Simulation summary

formula; symmetry; system; theory; atomic volume [Å3/atom]; expt.
C5 Hf2 Nb2 W1; R3m; ordered R3m structure with 30% unlike-atom pairs; PET-OMAD-S (machine-learned potential); 11.3; -
N2 O1 Ta1 Y1; P4mm; 10 GPa; HSE06 hybrid DFT; 12.6; -
Mo1 Ni2 Ru2 Si6 Ta1; Cm; uniaxially strained by +1% along [001]; r2SCAN meta-GGA; 14.9; -
Tl3SbF6; R3; -; r2SCAN meta-GGA; 19.9; -
Ba2 Ga1 In1 O5; Cm; -; SG4; 15.9; -
Ge1 Sn2 Te6; P-3m1; -; r²SCAN+rVV10; 30.1; -
ordered Sn0.25Si0.75Se2; C2; -; DFT (PBEsol); 26.9; -
Co1 Ge4 Pt7; Pm; ε_biax = +2% in the (001) plane; DFT (PBEsol); 14.9; -
orthorhombic BaCu2Se2; -; ε_biax = -1.2% in the (001) plane; DFT (PBEsol); 20.7; unstrained BaCu2Se2 (Pnma): volume = 21.75 Å³/atom (diffraction)
Ca2 In1 O6 W1; Fm-3m; 4 GPa; r2SCAN meta-GGA; 12.8; -
L12 Mn3Ge; -; ε_biax = +1.6% in the (111) plane; PET-OMat-S (machine-learned potential); 12.5; -
C4H2N10O7; Pc; at 3 GPa; PET-OMAD-S+D3(BJ) (machine-learned potential); 9.4; C4H2N10O7 (Pc) at ambient pressure: volume = 10.80 Å³/atom (173 K, diffraction)
Ag3 Au1 Ba3 In2; Cm; -; PET-OMat-S (machine-learned potential); 31.1; -
Ge2 Ni3 Si2 Zr1; Pm; -; HSE06 hybrid DFT; 14.2; -
O8 Sn3 Zr1; Cm; -; r2SCAN meta-GGA; 14.3; -
rhombohedral PZO; R3c; -; PET-OMat-S (machine-learned potential); 14.8; PbZrO3 (Pbam): volume = 14.25 Å³/atom (300 K, diffraction)
Ga1 Mg3 Y4; P4/mmm; -; PET-OMat-S (machine-learned potential); 26.2; -
cristobalite-type germania; P41212; -; MACE-MPA-0 (machine-learned potential); 16.1; GeO2 (P42/mnm): volume = 9.20 Å³/atom (diffraction)
ordered InP0.5As0.25Sb0.25; P3m1; -; r2SCAN meta-GGA; 28.7; -
Ta5 W2; R-3m; -; PET-MAD-S 1.6 (machine-learned potential); 17.4; -
Pb2MgSn2S5; R-3m; -; DFT (PBEsol); 23.3; -
Fe1 Nb1 Ti3; C2/m; 4 GPa; MACE-MPA-0 (machine-learned potential); 15.2; -
C4H9PO4S; Pc; -; rVV10; 10.8; -
Al1 Co3 Cu3; Imm2; -; EAM (force field); 12.2; -
zinc aluminate spinel; -; uniaxially strained by +1% along [110]; r2SCAN meta-GGA; 9.5; unstrained ZnAl2O4 (Fd-3m): volume = 9.46 Å³/atom (diffraction)
C1 N1; P63mc; -; r2SCAN meta-GGA; 6.5; -
Ba2 F6 Zn1; I4/mmm; ε_biax = -3% in the (110) plane; HSE06 hybrid DFT; 15.0; -
C26H18Se2; P-1; 1 GPa; rVV10; 9.8; C26H18Se2 (P-1) at ambient pressure: volume = 11.06 Å³/atom (292 K, diffraction)
Ag3 P11; Cm; -; revTPSS; 20.3; volume = 20.31 Å³/atom (diffraction)
Cd2 In1 Sc3; P4/mmm; -; DFT (PBEsol); 21.3; -
lithium hexafluorostannate; P321; ε_biax = +2% in the (10-10) plane; DFT (PBEsol); 11.8; -
SnO; Pmn21; -1.5% biaxial strain in the (100) plane; r²SCAN+D3(BJ); 18.7; unstrained SnO (P4/nmm): volume = 17.46 Å³/atom (diffraction)